Simulation summary

- beta-Si3N4 [P63/m]: PET-OMat-S (machine-learned potential) mean atomic volume 10.6 Å3/atom [measured: volume = 10.39 Å³/atom (150 K, diffraction)]
- ZrHfAl4C5 [R3m], biaxially strained by -1.5% in the (0001) plane: GGA-PBEsol mean atomic volume 11.5 Å3/atom